DFT results

PdPtSi (#216), on the lattice of PtNiSi by DFT (PBE) → average DOS within approximately ±0.2 eV of the Fermi level 0.426 states/eV per atom, average Fermi velocity 6.631 10⁵ m/s
Cr$_{3}$TiN$_{2}$ (#44) by DFT (r2SCAN) → average DOS within approximately ±0.2 eV of the Fermi level 0.598 states/eV per atom
B2 AlFe, +2% biaxial strain in the (110) plane by DFT (PBEsol) → average DOS within approximately ±0.2 eV of the Fermi level 1.105 states/eV per atom, average Fermi velocity 3.038 10⁵ m/s, spin polarization ratio near the Fermi energy -75.59 %, highest spin moment of any atom 0.753 μ_B, E(ε) − E(0) 11.23 meV atom⁻¹; vs experiment: unstrained AlFe (Pm-3m): ordered moment = 0 μB (for Fe)
Li3BiAs2Cl2 (Fmm2), at 3 GPa by revPBE (remark: doubtful) → average DOS within approximately ±0.2 eV of the Fermi level 0.241 states/eV per atom
HfZr$_{2}$N$_{3}$ (#164), on the lattice of Zr2TiN3 by rev-vdW-DF2 → average DOS within approximately ±0.2 eV of the Fermi level 0.284 states/eV per atom
FeLaO$_{3}$ (#167), at 12 GPa by DFT (PBEsol) → average DOS within approximately ±0.2 eV of the Fermi level 0.522 states/eV per atom, spin polarization ratio near the Fermi energy -66.50 %, highest spin moment of any atom 2.348 μ_B; vs experiment: FeLaO3 (orthorhombic perovskite, Pnma) at ambient pressure: ordered moment = 3.9 μB (for Fe)
cubic perovskite NbSrO$_{3}$ by DFT (r2SCAN) (remark: doubtful) → average DOS within approximately ±0.2 eV of the Fermi level 0.243 states/eV per atom
simple cubic Sn by DFT (PBEsol) (remark: doubtful) → average DOS within approximately ±0.2 eV of the Fermi level 0.572 states/eV per atom
Ni$_{2}$CoFe (#160), at 6 GPa by DFT (PBEsol) → average DOS within approximately ±0.2 eV of the Fermi level 1.191 states/eV per atom, spin polarization ratio near the Fermi energy -73.72 %, highest spin moment of any atom 2.708 μ_B
Au$_{2}$Zr (#139) by DFT (r2SCAN) → average DOS within approximately ±0.2 eV of the Fermi level 0.522 states/eV per atom, average Fermi velocity 2.546 10⁵ m/s
Ge2 Ta1 Zr1 (No. 25), [010] axis strained uniaxially by -0.8% by WC → average DOS within approximately ±0.2 eV of the Fermi level 0.502 states/eV per atom
ZrSnTe4, sheet by DFT (LDA) → average DOS within approximately ±0.2 eV of the Fermi level 0.346 states/eV per atom
PtGe$_{2}$ (#58) by DFT (LDA) → average DOS within approximately ±0.2 eV of the Fermi level 0.376 states/eV per atom
WReTe$_{4}$, ultrathin sheet by r²SCAN+rVV10 → average DOS within approximately ±0.2 eV of the Fermi level 0.319 states/eV per atom
TiSi (Cmmm), +2% biaxial strain in the (001) plane, other dimensions held by DFT (PBE) → average DOS within approximately ±0.2 eV of the Fermi level 0.602 states/eV per atom, E(ε) − E(0) 9.091 meV atom⁻¹, mean in-plane stress (negative in compression) 5.141 GPa
IrCuAl3 (P3m1) by DFT (PBEsol) → average DOS within approximately ±0.2 eV of the Fermi level 0.200 states/eV per atom
Mo$_{3}$W (#51), +2.4% uniaxial strain along [001] by TPSS → average DOS within approximately ±0.2 eV of the Fermi level 0.569 states/eV per atom
CdSnS$_{2}$ (#123), +3% uniaxial strain along [100] by DFT (PBEsol) → average DOS within approximately ±0.2 eV of the Fermi level 0.184 states/eV per atom, average Fermi velocity 6.741 10⁵ m/s, E(ε) − E(0) 3.283 meV atom⁻¹, uniaxial tensile stress (negative in compression) 1.748 GPa
Sn$_{3}$Hg$_{3}$Ni$_{4}$ (#10), +1.5% biaxial strain in the (001) plane by DFT (r2SCAN) → average DOS within approximately ±0.2 eV of the Fermi level 0.472 states/eV per atom
Mo$_{4}$NbY (#216) by TPSS → average DOS within approximately ±0.2 eV of the Fermi level 0.546 states/eV per atom
Pb$_{2}$CGe (#115) by DFT (r2SCAN) → average DOS within approximately ±0.2 eV of the Fermi level 0.269 states/eV per atom
RuW (#65), on the lattice of WMo by DFT (PBEsol) → average DOS within approximately ±0.2 eV of the Fermi level 1.258 states/eV per atom, average Fermi velocity 4.215 10⁵ m/s
BiAg (#225) by DFT (r2SCAN) → average DOS within approximately ±0.2 eV of the Fermi level 0.490 states/eV per atom, average Fermi velocity 11.67 10⁵ m/s
Sn$_{3}$Mg$_{5}$Rb$_{2}$ (#139) by DFT (LDA) (remark: doubtful) → average DOS within approximately ±0.2 eV of the Fermi level 0.208 states/eV per atom